DFT results

- VSSe (P63mc), As substituting for S, 1 in 8: PBE+D3(BJ) D(E) averaged from about 0.4 eV below to about 0.4 eV above EF 0.650 states/eV per atom, spin polarization near the Fermi level 1.00 %, largest atomic spin magnetic moment 0.310 μB
- GeSiN2O(001) (P21, #4), 9.6 Å film: r2SCAN meta-GGA (remark: doubtful: it includes the strain energy of another functional's geometry) E_surf 1.7 J m⁻²
- rock-salt TiN (Fm-3m), (001) surface, 12.6 Å film: RPBE D(E) averaged from about 0.2 eV below to about 0.2 eV above EF 0.357 states/eV per atom
- WMoS3Te (P3m1), neutral Te vacancy (site 2 of 2), 36-atom cell: PBE+D3(BJ) mean outward relaxation of the nearest neighbours around the defect -0.074 Å, maximum change in position of a host atom 0.095 Å
- HfSnSSe3 (P3m1), Te substituting for S, 1 in 4: r2SCAN+rVV10 (remark: doubtful: it includes the strain energy of another functional's geometry) substitution energy E_sub 0.8 eV
- Ru2GeSi (P21): DFT (PBEsol) ΔHf -0.5 eV per atom
- TeSeO6 (C2, #5): PBE+D3(BJ) mean clamped-ion dielectric constant 3.915, zero-frequency electronic refractive index (directional average) 1.979
- wurtzite cadmium(II) sulfide(11-20) (P63mc, #186), 6.3 Å film: DFT (PBE) conduction band minimum below the vacuum level 4.1 eV; vs observed: CdS (P63mc): electron affinity 4.5 eV
- GaBN2(11-20) (P3m1, #156), 8.6 Å film: r2SCAN+rVV10 VBM depth below vacuum 5.4 eV
- α-SnO (P4/nmm): PBE+D3(BJ) ΔHf -1.3 eV per atom; vs observed: formation enthalpy -286 kJ/mol (298 K)
- Mg3Zn2O5 (C2/m, #12), Cu incorporated on the Zn sublattice, 1 in 6: HSE06 hybrid DFT (remark: doubtful) calculated largest energy gap near the Fermi level 2.725 eV
- ScIn2GaO6 (R3), neutral In vacancy (site 2 of 2), 40-atom cell, from the pure elements: PW91 (remark: doubtful: it includes the strain energy of another functional's geometry) formation energy E_f 7.3 eV
- Li2NbBiO6 (R3, #146), Ti incorporated on the Bi sublattice, 1 in 4: DFT-LDA (remark: doubtful) total spin moment ms of the cell 0.998 μB
- chalcopyrite cadmium tin diphosphide: r2SCAN meta-GGA length of lattice vector a 5.933 Å, unit-cell parameter c 11.60 Å, ρ_calc 4.769 g/cm³, average nearest-neighbor distance ⟨dNN⟩ 2.536 Å, mean bond length at the P site for 4-fold coordination 2.550 Å; vs observed: a = 5.9, c = 11.52 Å, density 4.86 g/cm³ (chalcopyrite, from lattice constants)
- manganese monoantimonide(10-10) (P63/mmc, #194), 3.4 Å film: DFT (PBEsol) average nearest-neighbor distance ⟨dNN⟩ 2.642 Å, z_max − z_min of the slab's atomic positions 2.076 Å, separation of the closest pair of atoms 2.642 Å
- titanium monocarbide (R-3m, #166), neutral C interstitial, under +3% of biaxial strain in the (111) plane, 32-atom cell: vdW-DF D(E) averaged from about 0.4 eV below to about 0.4 eV above EF 0.197 states/eV per atom
- VSeTe (P-3m1, #164), nanosheet, 2 layers: rev-vdW-DF2 work function Φ 5.0 eV
- Zn5S2Se2Te(11-20) (R3m, #160), 6.0 Å film: DFT (PBE) conduction band minimum below the vacuum level 3.1 eV
- Hf3N2(11-20) (R3m, #160), 8.0 Å film: DFT (PBE) calculated band gap 0.0 eV
- Ge3Si3N8 (C2): DFT (PBEsol) length of lattice vector a 9.369 Å, unit-cell parameter b 6.641 Å, unit-cell parameter c 6.579 Å
- WC-type tantalum monocarbide(11-20), 9.1 Å film: DFT (PBEsol) E_surf 2.8 J m⁻²; vs observed: TaC (phase not stated): mean surface energy 1.29 J/m² (1373 K)
- Mg4S2TeSe (Pm, #6): PW91 electron band mass 0.23 mₑ
- Hf3Ge2 (P4/mbm), Nb substituting for Hf (4-fold site), 1 in 18: DFT (PBEsol) (remark: doubtful: it includes the strain energy of another functional's geometry) substitution energy E_sub 0.2 eV
- Ta3NbN4O4 (Cm, #8), neutral O vacancy (site 4 of 4), 36-atom cell: HSE06@PBE calculated largest energy gap near the Fermi level 2.173 eV, calculated electronic gap between occupied and empty levels 0.941 eV